At the r²SCANh level, Cu16In8Al7TcS32 (P-4) shows a volume per atom of 19.8 Å3/atom. At the HSE06+D3 level, magnesium selenide (MgSe) (P6_3/mmc) shows a volume per atom of 23.4 Å3/atom. At the r²SCAN+rVV10 level, Si5C5H2 (01-11) (P3m1) (remark: may be polar) shows a surface energy of 3.12 J/m^2. At the r²SCAN+rVV10 level, CsK2Sc9Te12 (C2/m) shows a shear modulus G of 26 GPa and an elastic modulus (E) of 65 GPa. At the HSE06 level, magnesium bismuthate (Bi2MgO6) (Pbcn) shows a theoretical direct band gap of 0.72 eV. In experiments on Bi2MgO6 (P42/mnm), the band gap is 1.8 eV (approximate, n-type conducting). According to r²SCAN+rVV10, Ta11Pd20Hg8 (Pmmn) has a crystal density of 14.17 g/cm³, an energy relative to the most stable decomposition products of 22 meV/atom, a cohesive energy of the solid of 5.12 eV/atom and a DOS at EF of 0.53 per eV per atom. According to r²SCAN+rVV10, SrNiO3 (Pnma) has a total magnetic moment per atom of 0.00 μ_B/atom. According to r2SCAN, W3TeS5 (Pnma) has an E_form of -0.76 eV/atom. According to r2SCAN, gamma-sodium molybdate has an E_form of -2.20 eV/atom. Experimentally, Na2MoO4 (Fd-3m) has a formation enthalpy of -1466 kJ/mol (powder, 298.15 K, solution calorimetry in NaOH solution). At the r²SCAN+rVV10 level, HgBeTe2 (112) (P-4m2) shows a surface energy of 0.33 J/m^2. At the r²SCAN+rVV10 level, CaMgAl2Te2S3 (P3m1) shows a theoretical band gap of 2.62 eV. According to r2SCAN, He_i in CaSc8SiS10 (P1) has a binding energy of a single interstitial He atom of -0.35 eV. According to r2SCAN, In2TiO2 (C2/m) (remark: the magnetic order is undecided) has a total magnetic moment per atom of 0.10 μ_B/atom. According to r2SCAN, Na2MgAl10O16F2 (P3m1) has a bulk modulus K of 118 GPa. According to r2SCAN, Hg2BeF4 (P2/c) has a bulk modulus K of 48 GPa. According to r2SCAN, the (10-10) surface of Sr2Pd2Au15 (R-3m) has a surface energy of 0.98 J/m^2. At the r2SCAN level, GaHf2AsSeS (P-4m2) shows an E_form of -1.19 eV/atom. According to r²SCAN+rVV10, K6In2NHS5 (P1) (NSP calculation) has a volume per atom of 26.9 Å3/atom. At the r²SCAN+rVV10 level, Li2TaNbO4 (Pmma) shows a volume per atom of 9.4 Å3/atom. At the r2SCAN level, CsSc2Zr2N5 (P6_3/mmc) shows a crystal density of 5.68 g/cm³, an energy relative to the most stable decomposition products of 24 meV/atom and a cohesive energy of the solid of 6.12 eV/atom. According to r2SCAN, Ni4Cu20Be22PbSn (P4mm) has a volume per atom of 10.4 Å3/atom. According to RPBE, CrB-type scandium monosilicide (010) (slab: large) has an E_ads(H) from RPBE of -0.24 eV. At the r2SCAN level, LuRhO3 perovskite (201) shows a surface energy of 1.95 J/m^2. According to r2SCAN, Cs11Sb3O13 (Pm) has an E_form of -1.60 eV/atom. According to r2SCAN, MgHfF6 (Fm-3m) has a shear modulus G of 41 GPa and an elastic modulus (E) of 105 GPa. At the r2SCAN level, H_i in FeSi-type osmium monosilicide shows a binding energy of a single interstitial H atom of -1.57 eV and a ΔV_rel(H_i) of 3.7 Å^3. According to an optimally tuned hybrid (PBE-based, with a spin-orbit correction), PbLaMgTaO6 (R3) has a theoretical smallest vertical gap minus fundamental gap at the optimally tuned hybrid level of 0.06 eV. At the r2SCAN level, Ti3GeN (130) (Cmcm) shows a WF of 4.03 eV. According to r²SCAN+U, Reuss's bound at 300 K, Ruddlesden-Popper Sr3Fe2O6 has a Reuss bound on the bulk modulus at T = 300 K calculated with r²SCAN+U of 114.5 GPa. At the r2SCAN level, YBiO (P4/nmm) shows a total magnetic moment per atom of 0.00 μ_B/atom. According to r2SCAN, SmRh2Ge2 (104) (I4/mmm) has a surface energy of 1.38 J/m^2. According to r2SCAN, iron disilicide (FeSi2) (P4/mmm) (remark: the magnetic order is undecided) has a maximum local moment m_max of 0.18 Bohr magnetons, a saturation magnetic polarisation Js of 0.05 T, an absolute spin polarisation at the Fermi level of 73 % and an energetic preference for ferromagnetism over the lowest-lying alternative ordering of 0.0 meV per magnetic atom.